Calculated properties

[HSEsol] trigonal Gd3LaO6 (P3m1, trigonal): theoretical band gap = 5.28 eV
[GW (G0W0@PBE)] rocksalt cesium bromide (Fm-3m, cubic), at a pressure of 3 GPa: theoretical band gap = 7.10 eV [experiment: CsBr (CsCl type, Pm-3m) at ambient pressure: band gap 7.3 eV (mostly low-temperature values)]
[GGA-PBEsol] monoclinic InAlGa2As2Bi2 (Pm, monoclinic), +1.2% shear, axes [001] and [010]: mean distance to the nearest neighbour = 2.554 Å, shortest distance from Al to its first shell of neighbours = 2.474 Å, longest distance from Al to its first shell of neighbours = 2.730 Å
[GGA-PBE] RhCo (R-3m), +2% uniaxial strain along [11-20]: net moment = 1.18 μB per atom
[GLLB-SC] trigonal SnSi4C5 (P3m1, trigonal), +1% [0001] uniaxial strain: theoretical band gap = 1.82 eV
[GW (G0W0@LDA)] trigonal AlGa2P3 (P3m1, trigonal), (11-20) biaxial strain, ε = +1%: theoretical band gap = 2.20 eV
[LDA] wurtzite BP (P63mc), at 7.5 GPa: static permittivity = 9.4 [experiment: BP (F-43m) at ambient pressure: static permittivity 11]
[LDA] trigonal Ga4N3Sb (P3m1, trigonal): density of states within about 0.2 eV of the Fermi level = 0.145 states/eV per atom
[r2SCAN+D3(BJ)] W2Nb2Se7Te (Pm), +1.5% biaxial strain in the (001) plane: lattice constant a = 5.992 Å, lattice constant b = 3.459 Å, lattice constant c = 12.97 Å, density = 7.622 g/cm³, mean distance to the nearest neighbour = 2.567 Å, shortest distance from W to its first shell of neighbours = 2.525 Å
[LDA] rocksalt table salt, +1% [001] uniaxial strain: theoretical smallest direct gap = 4.949 eV [experiment: unstrained NaCl (NaCl structure, Fm-3m): band gap 8.5 eV (approximate value)]
[GGA-PBEsol] trirutile VTa2O6, spin polarization neglected: lattice constant a = 4.802 Å, lattice constant c = 8.633 Å, density = 8.487 g/cm³, mean distance to the nearest neighbour = 1.992 Å [experiment: VTa2O6 (trirutile, P42/mnm): a = 4.758, c = 9.159 Å]
[GW (G0W0@PBE)] cubic perovskite rubidium cadmium trifluoride, with the lattice vectors of CsCdF3: theoretical smallest direct gap = 7.624 eV